DFT results

r²SCAN+SOC run on cesium gold arsenide (Cs₅AuAs₂) (space group R3̄m) finished: direction-averaged hole mass mh (harmonic mean) = 0.811 m₀
rMS-RPBEl run on palladium silver gold antimonide (Pd₂AgAuSb₈) (space group I4/mmm) finished: density of states within about 0.4 eV of the Fermi energy = 0.400 states/eV per atom
DFT (r2SCAN) run on half-Heusler RhMnSb, silicon on the antimony site (Si_Sb), 1 in 8 finished: lattice constant a = 6.059 Å, mean distance between the dopant and its 4 nearest neighbours = 2.481 Å, ΔV_atom/V_atom = -2.044 %
DFT (PBEsol) run on GdPdCd (space group P-62m) finished: magnetization M = 2.40 Bohr magnetons per atom [experiment: saturation moment per atom = 2.433 μB (4.2 K, magnetization at 5 T)]